{"formula": "rocksalt scandium nitride", "sg": "Fm-3m, no. 225", "case": "under an applied pressure of 5 GPa", "xc": "DFT (PBEsol)", "cell volume per atom [Å³/atom]": 11, "experiment": "ScN (Fm-3m) at ambient pressure: volume = 11.46 Å³/atom (diffraction)"}
{"formula": "cubic germanium telluride", "case": "(001) plane strained biaxially by -1.5%", "xc": "DFT (PBEsol)", "mean in-plane stress σ∥ (positive = tensile) [GPa]": -2.749}
{"formula": "rhombohedral sodium yttrium fluoride", "sg": "R-3m, no. 166", "xc": "GW (G₀W₀@PBE)", "theoretical bandgap [eV]": 10.6}
{"formula": "Sc3In2AlN6", "sg": "P3m1", "xc": "DFT (PBEsol)", "cell volume per atom [Å³/atom]": 11}